Calculated properties

Q: What does HSE12s give for the (110) facet of tetragonal LaScZn2 (P4/mmm, no. 123) (film 9.7 angstroms in thickness)?
A: The theoretical energy gap is 0.00 eV.

Task: estimate the HSE result for monoclinic CoCu2Al (C2/m, no. 12).
Answer: theoretical energy gap 0.00 eV

Task: estimate the vdW-DF-cx result for orthorhombic Ta2W3Al6 (Amm2, no. 38).
Answer: theoretical energy gap 0.00 eV

Q: What does vdW-DF3-opt2 give for the (001) facet of monoclinic RbCuTe3 (C2/c, no. 15) (film 7.7 angstroms in thickness)?
A: The theoretical energy gap is 0.21 eV.

Task: estimate the HSE result for monoclinic CaLaAlS4 (P2_1/m, no. 11).
Answer: theoretical energy gap 2.55 eV

Q: What does GGA-PBEsol give for the (11-20) facet of trigonal SrAg2Te2 (P-3m1, no. 164) (film 11.6 angstroms in thickness)?
A: The theoretical energy gap is 1.14 eV.

Task: estimate the PBEsol+D3(BJ) result for triclinic potassium trichloride (P-1, no. 2).
Answer: theoretical energy gap 2.34 eV

Task: estimate the HSE result for the (100) facet of monoclinic Pt2Ag (P2_1/m, no. 11) (film 8.1 angstroms in thickness).
Answer: theoretical energy gap 0.00 eV

Q: What does GGA-PBEsol give for the (010) facet of monoclinic Ba2Zn2PAsO (Cm, no. 8) (film 4.0 angstroms in thickness)?
A: The theoretical energy gap is 0.72 eV.

Experimentally, PrRh2Si2 (I4/mmm) has a band gap of 0 eV (ThCr2Si2-type body-centred tetragonal, metallic, no gap).
Q: What does GGA-PBEsol give for tetragonal PrRh2Si2 (I4/mmm, no. 139)?
A: The theoretical energy gap is 0.00 eV.

Q: What does HSE give for CoCu2 (P-6m2)?
A: The theoretical energy gap is 0.00 eV.

Q: What does HSE give for Pt6Zn8Al (R-3)?
A: The theoretical energy gap is 0.00 eV.

Task: estimate the HSE result for In5PAs4 (I4/mmm).
Answer: theoretical energy gap 0.00 eV

Q: What does HSE give for tetragonal VPdAu (I4mm, no. 107)?
A: The theoretical energy gap is 0.00 eV.

Q: What does HSE give for cubic TiV2Ru (F-43m, no. 216)?
A: The theoretical energy gap is 0.00 eV.

Q: What does r²SCAN give for a (010) thin film of AuSn4 (approximately 12 Å thick)?
A: The theoretical energy gap is 0.00 eV.